We ran SCAN on tetragonal Pt2FeMn in P4/mmm, #123 (remark: not the ground state; doubtful: it includes the strain energy of another functional's geometry) and found that its ΔHf is -0.6 eV/atom.
When trigonal magnesium silicon phosphide (MgSiP2) in P3m1, #156 is calculated with PET-OMat-S (machine-learned potential), the V/N is 22 A^3/atom. Experiment gives MgSiP2 (I-42d) a volume of 20.65 Å³/atom (diffraction).
When monoclinic Sn2VWS8 in C2/m, #12 (-0.75% uniaxial strain along [010]) is calculated with PET-OMAD-S (machine-learned potential), the V/N is 21 A^3/atom.
We ran MACE-MPA-0 (machine-learned potential) on orthorhombic GeTaCSn in Pmm2, #25 (remark: doubtful: it relaxed to a cell whose proportions differ from the given one's by over 8%) and found that its compression modulus is 71 GPa.
When tetragonal AlScLu2O6 in I4/m, #87 is calculated with DFT (r2SCAN) (remark: doubtful: it includes the strain energy of another functional's geometry), the ΔHf is -3.6 eV/atom.
We ran PET-OMat-S (machine-learned potential) on HfTi7Si8 in Pm (-3% biaxial strain in the (001) plane) and found that its energy relative to the unstrained structure is 23.83 meV/atom and its average of the two in-plane principal stresses (tension taken as positive) is -8.571 GPa.
We ran DFT (PBE) on La2ScAlO6 in P4/mmm (at 5 GPa) and found that its volume strain εV is -2.724 %.
When trigonal Zr6C5N in P-3m1, #164 is calculated with vdW-DF-cx (remark: doubtful: it includes the strain energy of another functional's geometry), the ΔHf is -1.2 eV/atom.
We ran rigid-ion Morse (force field) on trigonal ordered Mg0.5Zn0.5O in P3m1, #156 (P3m1 order with 50% unlike pairs) and found that its V/N is 12 A^3/atom.
We ran WC on hexagonal AgLi2F3 in P63/mcm, #193 and found that its V/N is 11 A^3/atom.
We ran DFT (r2SCAN) on trigonal Nb4Ti2C3 in P-3m1, #164 and found that its V/N is 14 A^3/atom.
When monoclinic ordered Si0.5Ge2.5N4 in Pm, #6 (+2% biaxial strain in the (001) plane) is calculated with DFT (PBE) (remark: doubtful), the hole effective mass mh* harmonically averaged over directions is 1.425 mₑ and the energy relative to the unstrained structure is 9.932 meV/atom.